| crystal | space group | observed | method | average volume per atom [Å3/atom] |
|---|---|---|---|---|
| Ti3Fe5P4 | Pm, no. 6 | - | r²SCAN | 12.2 |
| Ba3Sr2Ta4O15 | P-3m1, no. 164 | - | r²SCAN | 13.9 |
| AgAuTeS3 | P21/c | - | r²SCAN | 25.7 |
| LaMn3Rh4O12 | R-3, no. 148 | - | HSE06 | 10.5 |
| Li3BaIn9 | C2/m, no. 12 | - | r²SCAN | 24.4 |
| Sc4In2O9 | P-3c1, no. 165 | - | r²SCAN | 12.0 |
| 1T-chromium ditelluride | - | - | vdW-DF-cx | 24.7 |
| Li2ZnF4 | P4_122, no. 91 | - | r²SCAN | 10.2 |
| perovskite dysprosium orthogallate | - | - | r2SCAN+rVV10 | 10.9 |
| InAsO3 | Pnma | - | HSE06+D3 | 12.2 |
| Cu2Sb-type dimanganese antimonide | - | volume = 18.17 Å³/atom (diffraction) | r²SCAN | 18.8 |
| CuMg2InS4 | I-42m, no. 121 | - | HSE06 | 22.1 |
| Ti4Mo2Si5 | Ibam, no. 72 | - | r²SCAN | 14.5 |
| rock-salt LaSb | Fm-3m | volume = 33.93 Å³/atom (diffraction) | r2SCAN+rVV10 | 34.8 |
| hexagonal Laves phase YOs2 | - | - | r2SCAN+rVV10 | 17.7 |
| PtIrO4 | Cmmm, no. 65 | - | r²SCAN | 10.8 |
| Ti6AlSn | P-6m2, no. 187 | - | r²SCAN | 17.2 |
| Gd3Pd5 | Cmcm, no. 63 | - | r²SCAN | 20.1 |
| Ca3BN3 | P4/mmm, no. 123 | volume = 14.78 Å³/atom (diffraction) | HSE06 | 14.7 |
| mullite-type GdMn2O5 | - | volume = 11.14 Å³/atom (diffraction) | r2SCAN+U | 11.2 |
| BiIrS | P213 | - | HSE06 | 19.4 |
| LuCoB4 | Pbam, no. 55 | - | r²SCAN | 9.0 |
| Na2Th3Te6 | C2/m, no. 12 | - | r2SCAN+rVV10 | 34.4 |
| K3Au3Tl2 | Cmcm, no. 63 | - | r²SCAN | 30.2 |
| Nb3NiSi3 | C2/m, no. 12 | - | GGA-PBEsol | 14.3 |
| ZrMoO4 | C2/m, no. 12 | - | vdW-DF-cx | 11.4 |
| strontium zincate (SrZnO2) | Pnma, no. 62 | volume = 13.90 Å³/atom (diffraction) | r2SCAN+rVV10 | 13.6 |
| PtGeSe | Pca2_1, no. 29 | volume = 18.24 Å³/atom (diffraction) | r2SCAN+rVV10 | 18.4 |
| scheelite-type potassium tetraoxotechnetate(VII) | I4_1/a, no. 88 | volume = 16.99 Å³/atom (diffraction) | r2SCAN+rVV10 | 16.2 |
| beta1-potassium hexafluorouranate(IV) | - | volume = 15.49 Å³/atom (diffraction) | r2SCAN+rVV10 | 15.0 |
| Sc3VO6 | R-3, no. 148 | - | r2SCAN+rVV10 | 11.4 |
| SrBi2O6 | P-31m, no. 162 | volume = 15.77 Å³/atom (diffraction) | r²SCAN | 16.1 |